Calculated properties

HfSnO4 (P21/c) was studied in PBE, where its CBM effective mass equals 0.37 m0.

A nanosheet of gallium(II) sulfide (GaS) (parallel-stacked bilayer, S on top of Ga) was studied in HSE06@PBE, where its calculated band gap equals 2.86 eV.

Within PBE+D3(BJ), GeSSe (#156) is found to have a cell volume per atom of 20.8 A^3/atom.

Within PBE, wurtzite mercuric selenide (#186) is found to have a cell volume per atom of 30.9 A^3/atom. When HgSe (F-43m) is measured, the volume is 28.15 Å³/atom (diffraction).

Within SevenNet-l3i5 (machine-learned potential), Hf2SiGeO8 (#65) (2/2 superlattice) is found to have a cell volume per atom of 10.8 A^3/atom.

LaScTaNbO8 (#8) (2/2 superlattice) was studied in PBEsol, where its crystal density equals 6.110 g/cm³, its mean nearest-neighbour (NN) spacing equals 1.971 Å, its lattice constant a equals 14.93 Å, its unit cell dimension b equals 3.885 Å, its unit-cell edge length c equals 11.01 Å and its angle between the a and c axes of the conventional cell equals 94.21 degrees.

Within PBE, PdPtGe2 (#26) (1/1 superlattice) is found to have an average distance between Pt and its 10 nearest neighbours of 2.770 Å.

Within revPBE+D3(BJ), CaMgCd2Cl8 (#10) (1/1 superlattice) (remark: doubtful: it includes the strain energy of another functional's geometry) is found to have a heat of formation of -1.73 eV per atom.

wurtzite AlAs (P63mc) was studied in LDA, where its CBM effective mass equals 0.30 m0. In the lab, AlAs (zincblende, F-43m) shows an electron mass of 0.35 m_e (300 K).

CrMoN2 (#156) (2/2 superlattice) was studied in SevenNet-0 (machine-learned potential), where its bulk modulus B0 equals 310 GPa.

Within PBE, MnNiSTe (P3m1) (remark: doubtful) is found to have a heat of formation of -0.22 eV per atom.

A nanosheet of Cd2PCl (two monolayers stacked with a 180° twist, cadmium above cadmium) was studied in PBE+D3(BJ), where its adhesion energy between the two layers equals 0.180 J/m2.

TaNb5C6 (#189) was studied in r²SCAN, where its crystal density equals 8.866 g/cm³, its mean nearest-neighbour (NN) spacing equals 2.236 Å, its lattice constant a equals 5.385 Å, its unit-cell edge length c equals 5.352 Å and its average distance between C and its 6 nearest neighbours equals 2.239 Å.

Within PW91, Ni2MnFe (P-6m2) (1 + 1 superlattice) is found to have a calculated band gap of 0.00 eV.

Sn2SeS3 (#5) was studied in r²SCAN, where its CBM effective mass equals 0.35 m0.

A nanosheet of molybdenum ditelluride (MoTe2) (bilayer, parallel stacking, Te over Te) was studied in PBE+D3(BJ), where its calculated band gap equals 1.03 eV.